Calculated properties

We ran DFT-HSE06 on HgZnSTe (space group P3m1) and found that its theoretical energy band gap is 0.00 eV.

When monoclinic Nb2W2SSe7 (space group Pm, monoclinic) (-2% equibiaxial strain in (001)) is calculated with GFN1-xTB (tight binding), the theoretical energy band gap is 0.00 eV.

When GeSi3 (space group P-4m2) (+3.6% biaxial strain in the (100) plane) is calculated with DFT-PBEsol, the theoretical energy band gap is 0.00 eV.

When Ge2SiC (space group Pmm2) (at 6 GPa) is calculated with GFN1-xTB (tight binding), the theoretical energy band gap is 0.00 eV.

We ran r²SCAN+rVV10 on WTaS2Te2 (space group Pm) and found that its theoretical energy band gap is 0.00 eV.

When monoclinic indium aluminum nitride InAl3N4 (space group Pm, monoclinic) (keeping the InGa3N4 lattice) is calculated with PBEsol0, the theoretical energy band gap is 3.47 eV.

When hexagonal CdSiTe2 (space group P-6m2, hexagonal) (keeping the CdSiSe2 lattice) is calculated with DFT (LDA), the theoretical energy band gap is 0.00 eV.

We ran DFT-PBE on rhombohedral GeSe (space group R3m, rhombohedral) and found that its theoretical energy band gap is 0.49 eV. Experimentally, GeSe (Pnma) has a band gap of 1.13 eV (single crystal, room-temperature absorption).

When monoclinic Ge2SiN4 (space group Cc, monoclinic) (strained +2.25% in shear between [010] and [001]) is calculated with HSE06@PBE, the theoretical energy band gap is 4.13 eV.

When monoclinic Cd4SSe2Te (space group Pm, monoclinic) (+1% equibiaxial strain in (001)) is calculated with DFT-PBEsol, the theoretical energy band gap is 0.24 eV.

We ran HSE06@PBE on 4H-SiC ((0001) in-plane biaxial strain of +4.5%, no out-of-plane cell relaxation) and found that its theoretical energy band gap is 2.82 eV. When unstrained SiC (4H, P63mc) is measured, the band gap is 3.2 eV (scanning tunnelling spectroscopy).

We ran RPBE on orthorhombic zirconium titanium nitride ZrTi7N4 (space group Amm2, orthorhombic) (uniaxially strained by -1% along [001]) and found that its theoretical energy band gap is 0.00 eV.